compound  symmetry  case  functional  remark  result  expt.
M'-TaYO₄  P2/c, no. 13  -  HSE06@PBE  -  calculated smallest direct gap 6.378 eV  TaYO4 (C2/c): band gap = 5.0 eV (transmittance)
NbTiBa₂O₆  P4/mmm, no. 123  -  PBE  -  V/N 13.6 A^3/atom  -
BiSbSeTe₂  -  two-dimensional crystal, +1% biaxial strain in its plane  rSCAN  -  calculated energy gap 0.85 eV  -
A15 AlNb₃  Pm3̄n, no. 223  -  revPBE  doubtful: the average over energy may be far from the value at the Fermi level itself, and can even change the other way  density of electronic states g(E) within roughly 0.2 eV on either side of the Fermi level 1.571 states/eV per atom  -
Hf₂SeTe₃  P3m1, no. 156  -  LDA  doubtful: it includes the strain energy of another functional's geometry  formation energy from the elements -0.79 eV/atom  -
Pb2SSe  -  sheet  r2SCAN  -  calculated energy gap 1.89 eV  -
SnSiC2  P63mc  -0.5% uniaxial strain along [0001]  PBEsol  doubtful: it includes the strain energy of another functional's geometry  E_strain -0.452 meV/atom  -
Co2Ag3Al  P2/m  -  PET-OMat-S (machine-learned potential)  -  lowest zone-center optical phonon frequency (negative if imaginary) 46.28 cm^-1  -
Al₄Ni₃Co  R3, no. 146  -  PBE  -  density of electronic states g(E) within roughly 0.2 eV on either side of the Fermi level 0.658 states/eV per atom  -
CdZnTe2  P3m1  -3% uniaxial strain along [11-20]  rev-vdW-DF2  -  calculated smallest direct gap 0.349 eV  -
CrNaRbO₃  Cmcm, no. 63  -  PBE+U  -  maximum local spin moment 2.130 μ_B  -
HfCaO₃  Pm3̄m, no. 221  on the lattice of SrHfO3  AM05  -  calculated smallest direct gap 3.907 eV  -
Mo₂W₂Se₇Te  Cm, no. 8  -0.75% biaxial strain in the (100) plane  rVV10  -  calculated smallest direct gap 1.065 eV  -
HfSiC2  R3m  -  LDA  without LO-TO splitting  highest Γ-point phonon frequency 791 cm^-1  -
Ga₄SbP₄As  R3m, no. 160  -  PET-MAD-S 1.6 (machine-learned potential)  -  lowest zone-center optical phonon frequency (negative if imaginary) 20.53 cm^-1  -
CoMnY  Imma, no. 74  +1% biaxial strain in the (001) plane  PBEsol  -  V/N 15.3 A^3/atom  -
AlInN₂  Pmc2₁, no. 26  +2.4% biaxial strain in the (001) plane, other dimensions held  PET-OMat-S (machine-learned potential)  -  E_strain 16.39 meV/atom; mean in-plane stress σ_∥ (positive = tensile) 7.930 GPa  -
W₂SSe₃  P2/m, no. 10  +1% biaxial strain in the (001) plane  GFN1-xTB (tight binding)  -  calculated energy gap 1.36 eV  -
PbSn₄Ge₃  P3m1, no. 156  -  GFN1-xTB (tight binding)  -  elastic tensor component C44 14.31 GPa  -
V₄BaCs₂O₁₂  P4/mmm, no. 123  -  PBE+U  -  formation energy from the elements -2.58 eV/atom  -
MoNbO₄  Cmmm, no. 65  -  PBE  -  formation energy from the elements -2.20 eV/atom  -
LiNaC₂  C2/c, no. 15  +1.5% biaxial strain in the (001) plane  PBE  -  cell parameter a 6.538 Å; unit-cell edge length b 6.289 Å; c-axis length 6.033 Å; D_calc 1.463 g/cm³; ⟨d_NN⟩ 1.829 Å; minimum first-shell distance around Li 2.213 Å  -
Sn₂SSe₃  P3̄m1, no. 164  +0.5% biaxial strain in the (0001) plane  LDA (VWN)  -  calculated energy gap 0.56 eV  -
CrVSe2Te2  P-6m2  +3% biaxial strain in the (0001) plane, other dimensions held  rev-vdW-DF2  -  ⟨d_NN⟩ 2.593 Å; minimum first-shell distance around Se 2.501 Å; maximum first-shell bond length around selenium 2.501 Å  -